Calculated properties

Within SevenNet-l3i5 (machine-learned potential), Ti<sub>3</sub>SrBa<sub>2</sub>O<sub>9</sub> (space group Amm2) (-1.5% biaxial strain in the (001) plane) is found to have a volume of 12.9 Å³/atom. Within PBE+U, CrK<sub>2</sub>RbO<sub>3</sub> (space group C2/m) is found to have a volume of 19.8 Å³/atom. RuTiBa<sub>2</sub>O<sub>6</sub> (space group Fm-3m) (started as Fm-3m) was studied in GGA-PBE, where its volume equals 13.1 Å³/atom. Zr<sub>3</sub>Se<sub>2</sub>S<sub>4</sub> (space group P-1) was studied in PBE+D3(BJ), where its volume equals 22.8 Å³/atom. In experiments on unstrained CsPbBr3 (Pm-3m), the volume is 40.45 Å³/atom (diffraction). cubic cesium lead tribromide (+1.6% uniaxial strain along [111]) was studied in GGA-PBEsol, where its volume equals 42.3 Å³/atom. AlNiLi<sub>2</sub>O<sub>4</sub> (space group C2/m) (+1.5% biaxial strain in the (001) plane) was studied in GGA-PBEsol, where its volume equals 8.3 Å³/atom. Sr3ZrTi2O9 (space group P4/mmm) (-1% biaxial strain in the (110) plane) was studied in GGA-PBEsol, where its volume equals 12.5 Å³/atom. Within GFN1-xTB (tight binding), Al<sub>2</sub>GaAs<sub>3</sub> (space group Cm) (Cm order with 39% unlike pairs) is found to have a volume of 22.4 Å³/atom. ordered Na<sub>0.5</sub>Li<sub>0.5</sub>Ta<sub>0.5</sub>Nb<sub>0.5</sub>O<sub>3</sub> (space group R3) was studied in vdW-DF-cx, where its volume equals 11.5 Å³/atom. Measurements on AlRu2Nb (Fm-3m) find a volume of 14.43 Å³/atom (diffraction). Within MACE-MPA-0 (machine-learned potential), AlRu<sub>2</sub>Nb (space group P4/mmm) is found to have a volume of 14.9 Å³/atom. MoVCl<sub>6</sub> (space group P-31m) (+1% biaxial strain in the (10-10) plane) was studied in rVV10, where its volume equals 23.9 Å³/atom. Within SCAN, GeCo (space group Pm-3m) is found to have a volume of 12.1 Å³/atom. Within BLYP, L11 CuPt (+2% biaxial strain in the (0001) plane) is found to have a volume of 15.2 Å³/atom. SnWS4 (space group P2/m) was studied in rev-vdW-DF2, where its volume equals 21.0 Å³/atom. Within GGA-PBE, Pd<sub>2</sub>RuV<sub>3</sub>As<sub>3</sub> (space group Cm) is found to have a volume of 15.2 Å³/atom. W<sub>2</sub>NbHfSi<sub>4</sub> (space group Pmm2) was studied in GGA-PBE, where its volume equals 16.0 Å³/atom. TaNb3C4 (space group Pmm2) (+1.2% biaxial strain in the (100) plane) was studied in GGA-PBEsol, where its volume equals 11.4 Å³/atom. Within PET-OMAD-S (machine-learned potential), CaLaLi4Ge4 (space group C2/m) is found to have a volume of 19.8 Å³/atom. Sn5Si3 (space group P3m1) was studied in GFN1-xTB (tight binding), where its volume equals 28.9 Å³/atom. ordered Ba<sub>0.5</sub>Sr<sub>0.5</sub>TiO<sub>3</sub> (space group P4/mmm) (+1.5% biaxial strain in the (001) plane) was studied in PET-OMat-S (machine-learned potential), where its volume equals 12.9 Å³/atom. ordered Hf<sub>0.75</sub>Zr<sub>0.25</sub>O<sub>2</sub> (space group P-42m) (+2% biaxial strain in the (001) plane) was studied in GGA-PBEsol, where its volume equals 11.2 Å³/atom. Within SevenNet-l3i5 (machine-learned potential), Al<sub>2</sub>GaScO<sub>6</sub> (space group R32) (R32 order with 75% unlike pairs) is found to have a volume of 9.9 Å³/atom. MoNb (space group Cmm2) was studied in GGA-PBEsol, where its volume equals 16.3 Å³/atom. Within SevenNet-l3i5 (machine-learned potential), MgZn4S5 (space group R3m) is found to have a volume of 20.8 Å³/atom.